Computed values

CdZn$_{4}$O$_{5}$ [#71]
functional: SevenNet-l3i5 (machine-learned potential)
volume: 11 A^3/atom

MnPd5P [P4/mmm]
functional: MACE-MPA-0 (machine-learned potential)
volume: 15 A^3/atom

SrCu2O2 [I41/amd]
functional: r2SCAN
volume: 15 A^3/atom

TaWMoS$_{6}$ [#8], under biaxial strain of +2% in the (001) plane
functional: rev-vdW-DF2
volume: 19 A^3/atom

AgGaSO [#1], P1-type order, 55% pairs of dissimilar atoms
functional: PBEsol
remark: doubtful: a label or description may not fit the structure that was computed
volume: 17 A^3/atom

Ag$_{4}$Al$_{3}$ [#107]
functional: r2SCAN
volume: 17 A^3/atom

Y$_{2}$Pd$_{6}$In [#164]
functional: SevenNet-0 (machine-learned potential)
volume: 19 A^3/atom

perovskite KZnF$_{3}$ [#221], under biaxial strain of +1.2% in the (110) plane
functional: WC
volume: 13 A^3/atom
lab value: unstrained KZnF3 (Pm-3m): volume = 13.29 Å³/atom (diffraction)

Cr$_{4}$AgCdSe$_{8}$ [#216]
functional: PET-OMat-S (machine-learned potential)
volume: 22 A^3/atom

Pb$_{3}$SnS$_{4}$ [#123], chemically ordered, Pm$\bar{3}$m
functional: MACE-MPA-0 (machine-learned potential)
volume: 27 A^3/atom

Sb$_{2}$O$_{3}$ [#56], -2.25% uniaxial strain parallel to [001]
functional: PET-MAD-S 1.6 (machine-learned potential)
volume: 16 A^3/atom
lab value: unstrained Sb2O3 (Pccn): volume = 16.56 Å³/atom (diffraction)

C$_{9}$H$_{9}$ClO$_{3}$ [#4], pressure: 2 GPa
functional: r2SCAN+D3(BJ)
volume: 9 A^3/atom
lab value: C9H9ClO3 (P21) at ambient pressure: volume = 10.29 Å³/atom (122 K, diffraction)

CuAsS$_{2}$ [#160]
functional: PBEsol
volume: 20 A^3/atom

O [#136], pressure: 4 GPa
functional: r2SCAN+D3(BJ)
volume: 13 A^3/atom

FeSi-type RuGe
functional: MACE-MPA-0 (machine-learned potential)
volume: 15 A^3/atom

Ta$_{2}$V$_{3}$W [#166], under biaxial strain of +2% in the (11$\bar{2}$0) plane
functional: PET-OMAD-S (machine-learned potential)
volume: 15 A^3/atom